Compound & Space group & Case & Method & Remark & Result & experiment \\
\hline
trigonal MoWSTe$_3$ & P3m1 & under uniaxial strain of +2% in the [11-20] direction & rev-vdW-DF2 & - & hole mass (harmonic mean over directions) 0.975 m_e; energy relative to the unstrained cell 3.801 meV/atom; uniaxial stress, positive in tension 2.630 GPa & - \\
BiSbSeTe2 & - & sheet, +3.2% uniaxial strain in its plane, at right angles to a shortest lattice vector, other dimensions held & RPBE+D3 & doubtful & ionization energy 5.23 eV & - \\
orthorhombic ZrSc$_2$GeO$_7$ & Cmc2$_1$ & - & SevenNet-0+D3(BJ) (machine-learned potential) & - & volume 11.9 Å³ per atom & - \\
trigonal NiTlSrF$_6$ & P-31c & - & PBE+U & - & largest spin moment on one atom 1.850 μB & - \\
monoclinic GeSi$_5$N$_8$ & Pm & under biaxial strain of +3% in the (001) plane & revPBE & - & electron effective mass 0.51 electron masses & - \\
ReNbTe4 & P-6m2 & at 4 GPa & rev-vdW-DF2 & - & lattice constant a 3.569 Å; lattice constant c 13.01 Å; density 9.138 g/cm³; mean distance to the nearest neighbour 2.731 Å; mean distance from the Re site to its 6 nearest neighbours 2.693 Å & - \\
cubic NaKSe & F-43m & - & SCAN & without LO-TO splitting & highest zone-center phonon 155 cm⁻¹ & - \\
cubic Se (elemental selenium) & Pm-3m & - & r2SCAN+D3(BJ) & - & density of states within about 0.2 eV of the Fermi level 0.458 states/eV per atom; mean Fermi velocity 16.82 10⁵ m/s & - \\
fluorite-type cobalt disilicide & - & under biaxial strain of +2.4% in the (001) plane & CHGNet 0.3.0 (machine-learned potential) & - & energy relative to the unstrained cell 5.971 meV/atom; mean in-plane stress, positive in tension 3.693 GPa & - \\
K5AgS3 & P-62m & on the lattice of K5AgSe3 & PBEsol & doubtful & hole mass (harmonic mean over directions) 7.234 m_e & - \\
AsSbSe2Te & - & sheet & PBEsol & without LO-TO splitting & highest zone-center phonon 217 cm⁻¹ & - \\
orthorhombic NiSi (nickel monosilicide) & Pmmn & uniaxial ε_[100] = -2.25%, ε$_⊥$ = 0 & TPSS & - & density of states within about 0.2 eV of the Fermi level 0.264 states/eV per atom; mean Fermi velocity 5.904 10⁵ m/s; energy relative to the unstrained cell 4.103 meV/atom; uniaxial stress, positive in tension -4.951 GPa & - \\
tetragonal CdBa$_3$P$_2$O & P4/mmm & - & PET-OMat-S (machine-learned potential) & - & volume 33.2 Å³ per atom & - \\
trigonal Nb$_2$SrBa$_3$O$_9$ & P-3m1 & uniaxial ε_[0001] = +2%, ε$_⊥$ = 0 & PBEsol & - & energy relative to the unstrained cell 1.700 meV/atom; uniaxial stress, positive in tension 1.956 GPa & - \\
tetragonal Bi$_2$OSeCl$_2$ & P-4m2 & - & SevenNet-l3i5 (machine-learned potential) & without LO-TO splitting & highest zone-center phonon 250 cm⁻¹ & - \\
Ti2N2O & Cmc21 & - & PBEsol & - & bulk modulus 104 GPa & - \\
cubic WAg & Pm-3m & - & PBE & - & density 14.59 g/cm³; mean distance to the nearest neighbour 2.784 Å; lattice constant a 3.214 Å; mean distance from the Ag site to its 8 nearest neighbours 2.784 Å & - \\
TaNbN2 & P-6m2 & - & LDA & doubtful: it includes the strain energy of another functional's geometry & energy relative to the Amm2 order with 58% unlike pairs -0.264 meV/atom & - \\
HfZr3O8 & P-4m2 & +2.25% biaxial strain in the (100) plane & GW (G0W0 from PBEsol) & - & theoretical band gap 5.75 eV & - \\
C15 Ni$_2$La & - & under biaxial strain of +0.5% in the (110) plane & PET-OMat-S (machine-learned potential) & - & volume 16.6 Å³ per atom & unstrained Ni2La (Fd-3m): volume 15.86 Å³/atom (diffraction) \\
tetragonal Ni$_2$SrAs$_2$ & I4/mmm & +3% biaxial strain in (001), no Poisson relaxation & RPBE & - & density of states within about 0.2 eV of the Fermi level 0.702 states/eV per atom; energy relative to the unstrained cell 18.24 meV/atom; mean in-plane stress, positive in tension 4.558 GPa & - \\
monoclinic Ga$_3$In$_3$N$_4$Sb$_2$ & Cm & under biaxial strain of +1.5% in the (100) plane & PBEsol & doubtful & energy relative to the unstrained cell 3.250 meV/atom & - \\
orthorhombic RhPdCoFe & Pmmm & - & PBEsol & - & magnetic moment 1.44 μB per atom & - \\
trigonal Mo$_3$W$_2$HfC$_6$ & P3m1 & - & revTPSS & - & density of states within about 0.4 eV of the Fermi level 0.337 states/eV per atom & - \\
SC16 GaAs & Pa-3 & -1.5% biaxial strain in the (111) plane & MACE-MPA-0+D3(BJ) (machine-learned potential) & - & energy relative to the unstrained cell 3.591 meV/atom; mean in-plane stress, positive in tension -1.844 GPa & - \\
BC8 elemental silicon & - & - & RPBE & - & volume 18.8 Å³ per atom & volume 18.26 Å³/atom (diffraction) \\
tetragonal CaSrTe$_2$ & P4/mmm & - & HSE06@PBE & - & theoretical smallest direct gap 2.498 eV & - \\
rhombohedral Sn$_4$KP$_3$O$_{12}$ & R3c & under biaxial strain of +1.2% in the (0001) plane & PBE & doubtful: the result may have an error that comes from the set-up or the analysis & electron effective mass 1.41 electron masses & - \\
trigonal W$_2$SSe$_3$ & P3m1 & under biaxial strain of -3.6% in the (0001) plane & rev-vdW-DF2 & - & strain normal to the (0001) plane 1.663 % & - \\
tetragonal Bi$_6$SrBa & P4/mmm & uniaxial ε_[100] = -3%, ε$_⊥$ = 0 & PBE & - & uniaxial stress, positive in tension -1.579 GPa & - \\
trigonal Ga$_3$InS$_4$ & P3m1 & +2% biaxial strain in (0001), no Poisson relaxation & vdW-DF-cx & - & electron effective mass 0.18 electron masses & - \\
rhombohedral SnSi$_4$C$_5$ & R3m & - & PET-MAD-S 1.6 (machine-learned potential) & - & bulk modulus 196 GPa & - \\